DFT results

r2SCAN gives perovskite MgNi3C a lattice constant a of 3.784 Å. Experiment gives MgNi3C (Pm-3m) a = 3.812 Å (powder).

PBE0 gives brannerite-type MgV2O6 (space group C2/m) (remark: it relaxed far from the starting structure) a lattice constant a of 9.932 Å, a b-axis lattice constant of 3.497 Å, a c-axis lattice parameter of 6.933 Å and a β of 98.64 °. Experimentally, it has a = 9.28, b = 3.501, c = 6.731 Å (powder, X-ray diffraction, on the paper's own axes).

vdW-DF3-opt2 gives lawsonite (CaAl2Si2O7(OH)2·H2O) (space group Cmcm) a lattice constant a of 5.837 Å, a b-axis lattice constant of 8.838 Å and a c-axis lattice parameter of 13.171 Å. When it is measured, a = 5.847, b = 8.79, c = 13.128 Å (295 K, diffraction, on the paper's own axes).

PBE gives Y5Sn3 (space group P63/mcm) a lattice constant a of 8.971 Å and a c-axis lattice parameter of 6.585 Å. Experimentally, it has a = 8.902, c = 6.536 Å (diffraction).

HSEsol predicts that chalcopyrite AgFeSe2 has a lattice constant a of 5.880 Å and a c-axis lattice parameter of 10.920 Å.

rVV10 gives UAl3 (space group Pm-3m) a lattice constant a of 4.287 Å. In the lab, UAl3 (Pm-3m) shows a = 4.287 Å (cubic).

vdW-DF2 predicts that Ni2NbSn (space group Fm-3m) has a lattice constant a of 6.355 Å. Experiment gives it a = 6.157 Å (experimental value quoted from Waki et al.).

RPBE predicts that CaB4O7 (space group P21/c) has a lattice constant a of 8.084 Å, a b-axis lattice constant of 10.015 Å, a c-axis lattice parameter of 14.749 Å and a β of 120.17 °.